We ran HISS on the (110) facet of tetragonal Ca<sub>3</sub>ZrPd<sub>4</sub> [P4/mmm] (film thickness 9.6 Å) (remark: doubtful) and found that its density of states N(E) averaged over approximately E<sub>F</sub> ± 0.2 eV is 0.445 states/eV per atom. When a Si-for-C substitution in hexagonal Zr<sub>2</sub>AuC [P6<sub>3</sub>/mmc] (substituted fraction x = 1/8) is calculated with HSE (remark: doubtful: it includes the strain energy of another functional's geometry), the ΔE<sub>sub</sub> is 2.08 eV. We ran DFT-LDA on Se substituting for S in AgCuS [Cmcm] (1 in 8) (remark: doubtful: it includes the strain energy of another functional's geometry) and found that its ΔE<sub>sub</sub> is 0.46 eV. When a neutral S-on-In antisite (site 3 of 4) in In4Ga4SSe7 [Cm] (48-atom cell) is calculated with HSE06+D3(BJ), the calculated largest energy gap near the Fermi level is 0.809 eV, the calculated energy gap between occupied and unoccupied states is 0.336 eV, the total magnetic moment per cell is 1 μB and the maximum local spin moment is 0.548 μB. We ran HSE on a Cl-for-Te substitution (next to 1 Cd and 3 Zn) in monoclinic Cd<sub>3</sub>HgZn<sub>2</sub>Te<sub>6</sub> [Pm] (substituted fraction x = 1/12) (remark: doubtful: it includes the strain energy of another functional's geometry) and found that its ΔE<sub>sub</sub> is 0.93 eV. When the neutral Ag self-interstitial in tetragonal Au<sub>5</sub>Ag<sub>4</sub> [I4/mmm] (supercell size: 27 atoms) is calculated with r²SCAN, the largest displacement of a host atom is 0.407 angstrom. We ran MS-PBEl on tetragonal Ti<sub>5</sub>Rh [P4/mmm] and found that its density of states N(E) averaged over approximately E<sub>F</sub> ± 0.4 eV is 1.215 states/eV per atom. We ran GGA-PBEsol on Mg3MoN3 [Cmcm] and found that its density of states N(E) averaged over approximately E<sub>F</sub> ± 0.4 eV is 0.162 states/eV per atom, its shear modulus (VRH average) is 81.27 GPa, its isotropic Young's modulus in the Voigt–Reuss–Hill (VRH) scheme is 200.2 GPa, its ν<sub>H</sub> is 0.232, its polycrystalline longitudinal sound velocity is 7.320 km/s and its aggregate shear-wave velocity V<sub>S</sub> is 4.325 km/s. When a Pd-for-Ga substitution in tetragonal Ga<sub>2</sub>Se<sub>2</sub>Te [I4<sub>1</sub>md] (substituted fraction x = 1/12) is calculated with PET-OMat-S (machine-learned potential), the ΔE<sub>sub</sub> is 1.98 eV. When the (110) facet of tetragonal TaPt<sub>2</sub> [I4/mmm] (film thickness 9.5 Å) is calculated with AM05, the density of states N(E) averaged over approximately E<sub>F</sub> ± 0.2 eV is 0.554 states/eV per atom. When a (001) slab of Sc<sub>6</sub>Ag<sub>5</sub>Sn (around 7 Å thick, {110} surface in the parent cubic setting, substitutional Cu on the outermost Ag sites) is calculated with GGA-PBEsol (remark: doubtful), the density of states N(E) averaged over approximately E<sub>F</sub> ± 0.2 eV is 1.249 states/eV per atom. When tetragonal NaMg<sub>2</sub>InSe<sub>4</sub> [I-42m] is calculated with r²SCAN+D3(BJ), the CBM effective mass is 0.24 m₀. We ran HSEsol on the (110) surface of NpO2 [Fm-3m] (9.4 Å film) and found that its maximum local spin moment is 2.662 μB. We ran HSE on a N-for-O substitution in tetragonal NaLiSeO<sub>4</sub> [I-4] (doped with 25% nitrogen) and found that its a-axis length is 5.275 angstrom, its c is 7.997 angstrom, its average nearest-neighbor distance at the doped site is 1.738 angstrom and its lattice volume change on a per-atom basis is 5.508 %. We ran BEEF-vdW on a neutral vanadium antisite on the Nb site in cubic TiNbV<sub>4</sub> [F-43m] (supercell size: 24 atoms) and found that its density of states N(E) averaged over approximately E<sub>F</sub> ± 0.4 eV is 1.720 states/eV per atom. When the (001) facet of monoclinic RhCo [C2/m] (film thickness 17.3 Å) is calculated with GGA-PBEsol, the WF is 4.80 eV. We ran r²SCAN on tetragonal CaRuAsF [P4/nmm] and found that its formation energy from the elements is -2.08 eV atom⁻¹. When sillimanite (Al2SiO5) [Pnma] is calculated with r²SCAN+rVV10, the calculated largest energy gap near the Fermi level is 5.897 eV and the calculated energy gap between occupied and unoccupied states is 5.897 eV. In experiments on it, the band gap is 9.1 eV (single crystal, XPS valence edge plus core-level electron energy loss onset). When the (100) facet of orthorhombic Ba<sub>2</sub>CdBi<sub>2</sub> [Cmc2<sub>1</sub>] (film thickness 5.0 Å) is calculated with GGA-PBEsol, the specific surface energy is 0.56 J/m2. When Cd substituting for Ga (site 4 of 8) in Ga8Te3Se3S2 [Cm] (1 in 16) is calculated with HSE06+D3(BJ), the calculated largest energy gap near the Fermi level is 1.074 eV and the calculated energy gap between occupied and unoccupied states is 0.000 eV. We ran MS2 on MgYCu2 [Fm-3m] (remark: doubtful: it includes the strain energy of another functional's geometry) and found that its formation energy from the elements is -0.17 eV atom⁻¹. We ran r²SCAN+rVV10 on a Co-for-Fe substitution in monoclinic Sc<sub>3</sub>FeSi<sub>3</sub> [C2/m] (substituted fraction x = 1/6) and found that its ΔE<sub>sub</sub> is -0.68 eV. When a (001) slab of AuBiTe (~10 Å thick, indexed on the ordered crystal's axes, outermost Bi replaced by In) is calculated with HISS, the VBM depth below vacuum is 4.78 eV. We ran HSE on a neutral As-site vacancy in orthorhombic InGaAsSb [P222<sub>1</sub>] (supercell size: 32 atoms) and found that its calculated largest energy gap near the Fermi level is 0.828 eV and its calculated energy gap between occupied and unoccupied states is 0.000 eV.